DFT (PBE) predicts that Pd4SiGe3 in Pm (on the lattice of Ni4SiGe3) has an average nearest-neighbor distance of 2.392 Å and a Pd-site bond length averaged over the 10 nearest neighbours of 2.567 Å.
DFT (PBE) predicts that GeSi3 in P3m1 has a calculated Eg of 0.19 eV.
DFT (PBE) gives Ge5C3 in P-43m a bulk modulus B0 of 124 GPa.
DFT (PBE) predicts that YFe3 in R-3m (-0.8% biaxial strain in the (0001) plane) has a DOS within ~0.4 eV of EF of 1.017 states/eV per atom, a near-EF spin polarization of -16.69 %, a largest local magnetic moment (spin contribution) of 2.205 Bohr magnetons, a total energy per atom referenced to zero strain of 1.241 meV/atom and a mean in-plane normal stress in the tension-positive convention of -1.532 GPa. Measurements on unstrained YFe3 (R-3m) find an ordered moment of 1.77 μB (polycrystal, for Fe, 2 K, mean over Fe sites).
DFT-LDA predicts that Cd2HgF6 in P-3m1 (+3% biaxial strain in the (0001) plane) has a calculated Eg^dir of 1.771 eV.
PET-OMAD-S (machine-learned potential) gives Al2Sc2InYN6 in C2 (uniaxial strain ε = -0.8% along [010]) a cell volume per atom of 11.0 Å^3/atom.
DFT (PBEsol) predicts that K2MgC2O6 in R-3m (remark: doubtful) has a hole effective mass (harmonic mean over directions) of 1.711 m_0.
DFT-LDA predicts that Ge3Si5 in Cm (+2% uniaxial strain along [100]) (remark: doubtful: the gap is so narrow that the bands may be inverted) has a hole effective mass (harmonic mean over directions) of 0.168 m_0.
DFT-LDA predicts that AgAl in Cmmm (at 5 GPa) has a cell volume per atom of 15.3 Å^3/atom. In experiments on AgAl (R-3m) at ambient pressure, the volume is 17.18 Å³/atom (diffraction).
PET-OMat-S (machine-learned potential) gives ReBa3H7 in P63/mmc (remark: without LO-TO splitting) a top zone-centre optical mode of 1673 cm^-1.
PET-MAD-S 1.6+D3(BJ) (machine-learned potential) predicts that Mo3WS5Se3 in Cm ((100)-plane biaxial strain: +0.75%) has a total energy per atom referenced to zero strain of 1.720 meV/atom and a mean in-plane normal stress in the tension-positive convention of 1.897 GPa.
DFT-LDA predicts that Sn5Cd3O8 in P4mm (remark: doubtful: it includes the strain energy of another functional's geometry) has an E_f of -1.28 eV per atom.
DFT-LDA predicts that GaAl3Sb2As2 in Cmm2 ((001)-plane biaxial strain: +1.2%) has an average electron effective mass of 0.12 m_0.
DFT (PBE) predicts that Cu3Fe4Ho4Li in P63mc has an E_f of 0.09 eV per atom.
DFT (PBEsol) predicts that Zn6Cd2S7Se in P3m1 ((0001)-plane biaxial strain: -0.8%) has an a-axis lattice constant of 3.848 Å, a lattice constant c of 25.77 Å, a density of 4.626 g/cm^3, an average nearest-neighbor distance of 2.348 Å, a minimum first-shell coordination distance d_min of S of 2.305 Å and a largest S–ligand distance in the first coordination shell of 2.489 Å.
PET-OMat-S+D3(BJ) (machine-learned potential) predicts that Ga2AlN3 in R3 has an E_f of -0.93 eV per atom.
rVV10 predicts that MoWS2Te2 in P-6m2 has a cell volume per atom of 22.2 Å^3/atom.
rVV10 predicts that SnO (tin monoxide) in Pmn21 (external pressure of 2 GPa) has a largest Sn–ligand distance in the first coordination shell of 2.197 Å and a relative volume variation of -7.980 %.
MACE-MPA-0 (machine-learned potential) predicts that Hf2BiKO6 in Fm-3m has a cell volume per atom of 14.0 Å^3/atom.
GW (G0W0 from PBE) gives MgZn3O4 in Cm a calculated Eg of 2.72 eV. When MgZn3O4 (alloy, P63mc) is measured, the band gap is 3.83 eV (film, optical absorption).
DFT (PBEsol) predicts that Bi4AsO4I in C2/m (uniaxial strain ε = +0.75% along [001]) has a cell volume per atom of 19.6 Å^3/atom.
HSE06@PBE gives GaInP2 in P3m1 ((0001)-plane biaxial strain: -2.4%) a calculated Eg^dir of 1.568 eV. When unstrained GaInP2 (alloy, F-43m) is measured, the band gap is 1.9 eV (295 K).
SevenNet-0 (machine-learned potential) gives Cu2TiHfGe2 in I4mm ((110)-plane biaxial strain: +2.4%) a cell volume per atom of 16.2 Å^3/atom.
DFT (PBEsol) predicts that SnZrCa2O6 in P4/mmm (fixed Sr2ZrSnO6 cell) has a calculated Eg^dir of 2.922 eV.